DFT results

With GGA-PBEsol, we obtain for NiAs-type SnCu (under biaxial strain of +1.2% in the (0001) plane) a D(E) averaged from about 0.2 eV below to about 0.2 eV above EF of 0.315 states/eV per atom, an average band velocity magnitude at EF of 11.31 10⁵ m/s, a direction-averaged Drude plasma frequency of 8.181 eV, a ħω_p,ab of 8.505 eV, a c-axis Drude plasma frequency of 7.489 eV and a (ρλ)_avg over directions of 9.017 10⁻¹⁶ Ω m². Calculations on Ti2AlC MAX phase in P63/mmc (at 15 GPa) with GGA-PBE yield a D(E) averaged from about 0.2 eV below to about 0.2 eV above EF of 0.350 states/eV per atom. Calculations on monteponite (cadmium oxide) with PBE+D3(BJ) yield a D(E) averaged from about 0.2 eV below to about 0.2 eV above EF of 0.040 states/eV per atom. Calculations on D022 TiAl3 in I4/mmm (at 9 GPa) with WC yield a D(E) averaged from about 0.2 eV below to about 0.2 eV above EF of 0.407 states/eV per atom and an average band velocity magnitude at EF of 4.772 10⁵ m/s. Calculations on MoTiN2 in R3m with GGA-PBE yield a D(E) averaged from about 0.2 eV below to about 0.2 eV above EF of 0.561 states/eV per atom and an average band velocity magnitude at EF of 3.169 10⁵ m/s. With GGA-PBEsol, we obtain for WC-type hafnium monosulfide a D(E) averaged from about 0.2 eV below to about 0.2 eV above EF of 0.072 states/eV per atom. With GGA-PBEsol, we obtain for hexagonal Cu3 Ni1 in P6̄m2 a D(E) averaged from about 0.2 eV below to about 0.2 eV above EF of 0.533 states/eV per atom, an average band velocity magnitude at EF of 5.258 10⁵ m/s, a Voigt–Reuss–Hill shear modulus of 66.25 GPa, a Young's modulus E in the Hill approximation of 177.1 GPa, a stiffness matrix element C11 of 287.8 GPa and a stiffness matrix element C12 of 156.1 GPa. Calculations on TaNbN2 in P4/mmm with r²SCAN+SOC yield a D(E) averaged from about 0.2 eV below to about 0.2 eV above EF of 0.450 states/eV per atom. Calculations on tetragonal C1 N3 Nb1 Ti3 in P4mm (lattice parameters set to Ti₃HfCN₃ values) with r²SCAN+SOC yield a D(E) averaged from about 0.2 eV below to about 0.2 eV above EF of 0.411 states/eV per atom. Calculations on cubic Ag1 Al2 Cu1 in Fm3̄m (lattice parameters set to RhCuAl₂ values) with DFT-LDA yield a D(E) averaged from about 0.2 eV below to about 0.2 eV above EF of 0.313 states/eV per atom, an average band velocity magnitude at EF of 8.193 10⁵ m/s, a stiffness matrix element C11 of 172.5 GPa, a stiffness matrix element C12 of 209.9 GPa and a stiffness matrix element C44 of 46.62 GPa. With GGA-PBEsol, we obtain for NiB in Cmcm (-2.4% biaxial strain in the (100) plane, other dimensions held) a D(E) averaged from about 0.2 eV below to about 0.2 eV above EF of 0.269 states/eV per atom, an average band velocity magnitude at EF of 4.596 10⁵ m/s, a direction-averaged Drude plasma frequency of 4.911 eV, a (ρλ)_avg over directions of 11.19 10⁻¹⁶ Ω m², a strain energy per atom of 19.89 meV atom⁻¹ and a mean biaxial stress (tension positive) of -18.05 GPa. With r2SCAN meta-GGA, we obtain for B2 CoAl in Pm-3m (-1.6% biaxial strain in the (001) plane) a D(E) averaged from about 0.2 eV below to about 0.2 eV above EF of 0.372 states/eV per atom, an average band velocity magnitude at EF of 3.210 10⁵ m/s, a direction-averaged Drude plasma frequency of 3.844 eV, a ħω_p,ab of 3.718 eV, a c-axis Drude plasma frequency of 4.085 eV and a (ρλ)_avg over directions of 19.20 10⁻¹⁶ Ω m². Calculations on TiH2 in P42/mnm with WC yield a D(E) averaged from about 0.2 eV below to about 0.2 eV above EF of 0.353 states/eV per atom. Calculations on rhombohedral Al1 Ni1 in R3̄m (lattice parameters set to AlCu values) with DFT-LDA yield a D(E) averaged from about 0.2 eV below to about 0.2 eV above EF of 0.438 states/eV per atom, an average band velocity magnitude at EF of 5.907 10⁵ m/s and a largest local magnetic moment (spin contribution) of 0.000 μ_B. Calculations on cubic ReO3 in Pm-3m (+2.4% biaxial strain in the (001) plane) with r2SCAN meta-GGA (remark: doubtful) yield a D(E) averaged from about 0.2 eV below to about 0.2 eV above EF of 0.226 states/eV per atom. Calculations on B2 ScRu in Pm3̄m with GGA-PBE yield a D(E) averaged from about 0.2 eV below to about 0.2 eV above EF of 0.935 states/eV per atom and an average band velocity magnitude at EF of 5.157 10⁵ m/s. Calculations on diamond-cubic germanium (under 1 GPa pressure) with DFT-LDA yield a D(E) averaged from about 0.2 eV below to about 0.2 eV above EF of 0.020 states/eV per atom. With GGA-PBEsol, we obtain for fcc Ca in Fm-3m a D(E) averaged from about 0.2 eV below to about 0.2 eV above EF of 1.245 states/eV per atom, an average band velocity magnitude at EF of 3.530 10⁵ m/s, a direction-averaged Drude plasma frequency of 4.112 eV and a (ρλ)_avg over directions of 11.84 10⁻¹⁶ Ω m². Calculations on tetragonal Bi2 Ga3 P1 in I4̄m2 with DFT-LDA (remark: doubtful) yield a D(E) averaged from about 0.2 eV below to about 0.2 eV above EF of 0.095 states/eV per atom. Calculations on cubic Laves phase CaNi₂ with GGA-PBE yield a D(E) averaged from about 0.2 eV below to about 0.2 eV above EF of 0.923 states/eV per atom. With GGA-PBE, we obtain for L10 NiCu in P4/mmm (remark: doubtful) a D(E) averaged from about 0.2 eV below to about 0.2 eV above EF of 1.213 states/eV per atom. Calculations on SiC in P63/mmc with PBE+D3 yield a D(E) averaged from about 0.2 eV below to about 0.2 eV above EF of 0.106 states/eV per atom. Calculations on hexagonal Ag3 Cu3 Sn2 in P6̄m2 with GGA-PBEsol yield a D(E) averaged from about 0.2 eV below to about 0.2 eV above EF of 0.263 states/eV per atom, a Voigt–Reuss–Hill shear modulus of 34.86 GPa, a Young's modulus E in the Hill approximation of 94.71 GPa, a stiffness matrix element C11 of 146.5 GPa, a stiffness matrix element C12 of 92.57 GPa and a stiffness matrix element C13 of 89.34 GPa. Calculations on γ-CuTi-type ZrAg with RPBE yield a D(E) averaged from about 0.2 eV below to about 0.2 eV above EF of 0.592 states/eV per atom and an average band velocity magnitude at EF of 4.721 10⁵ m/s. Calculations on white tin (tin) (+2% biaxial (001) strain at constant perpendicular cell length) with GGA-PBEsol yield a D(E) averaged from about 0.2 eV below to about 0.2 eV above EF of 0.494 states/eV per atom, an average band velocity magnitude at EF of 12.54 10⁵ m/s, a direction-averaged Drude plasma frequency of 9.045 eV, a ħω_p,ab of 9.380 eV, a c-axis Drude plasma frequency of 8.336 eV and a (ρλ)_avg over directions of 8.287 10⁻¹⁶ Ω m². Calculations on ε-Ti2N in P42/mnm with GGA-PBEsol yield a D(E) averaged from about 0.2 eV below to about 0.2 eV above EF of 0.480 states/eV per atom, a Voigt–Reuss–Hill shear modulus of 126.2 GPa, a Young's modulus E in the Hill approximation of 317.5 GPa, a stiffness matrix element C11 of 321.6 GPa, a stiffness matrix element C12 of 207.1 GPa and a stiffness matrix element C13 of 113.0 GPa. With GGA-PBEsol, we obtain for vanadium aluminum carbide MAX phase (under 6 GPa pressure) a D(E) averaged from about 0.2 eV below to about 0.2 eV above EF of 0.526 states/eV per atom. With r2SCAN meta-GGA, we obtain for tetragonal Nb1 Ru2 in I4/mmm a D(E) averaged from about 0.2 eV below to about 0.2 eV above EF of 0.743 states/eV per atom, an average band velocity magnitude at EF of 4.638 10⁵ m/s, a direction-averaged Drude plasma frequency of 5.944 eV, a ħω_p,ab of 6.780 eV, a c-axis Drude plasma frequency of 3.747 eV and a (ρλ)_avg over directions of 8.659 10⁻¹⁶ Ω m². Calculations on cubic zirconium carbide in Fm3̄m (lattice parameters set to TaC values) with SCAN yield a D(E) averaged from about 0.2 eV below to about 0.2 eV above EF of 0.122 states/eV per atom. Calculations on rock-salt HfC in Fm-3m (+1% biaxial strain in the (110) plane, other dimensions held) with r2SCAN meta-GGA yield a D(E) averaged from about 0.2 eV below to about 0.2 eV above EF of 0.122 states/eV per atom, a direction-averaged Drude plasma frequency of 3.666 eV, a (ρλ)_avg over directions of 28.23 10⁻¹⁶ Ω m², a strain energy per atom of 4.745 meV atom⁻¹ and a mean biaxial stress (tension positive) of 5.931 GPa. Calculations on hexagonal lutetium in P6₃/mmc (under 0.5 GPa pressure) with GGA-PBEsol yield a D(E) averaged from about 0.2 eV below to about 0.2 eV above EF of 1.572 states/eV per atom, an average band velocity magnitude at EF of 3.376 10⁵ m/s, a Voigt–Reuss–Hill shear modulus of 36.35 GPa, a Young's modulus E in the Hill approximation of 88.65 GPa, a stiffness matrix element C11 of 102.7 GPa and a stiffness matrix element C12 of 31.49 GPa. When Lu (P63/mmc) at ambient pressure is measured, the shear modulus is 27.2 GPa (single crystal, Hill average of measured single-crystal constants). When Lu (hcp, P63/mmc) at ambient pressure is measured, the Young's modulus is 68.4 GPa, the C11 is 86.23 GPa (single crystal, 300 K) and the C12 is 32 GPa (single crystal, 300 K, adiabatic). Calculations on trigonal C1 Si1 Ta1 W1 in P3m1 with DFT-LDA yield a D(E) averaged from about 0.2 eV below to about 0.2 eV above EF of 0.596 states/eV per atom and an average band velocity magnitude at EF of 3.282 10⁵ m/s.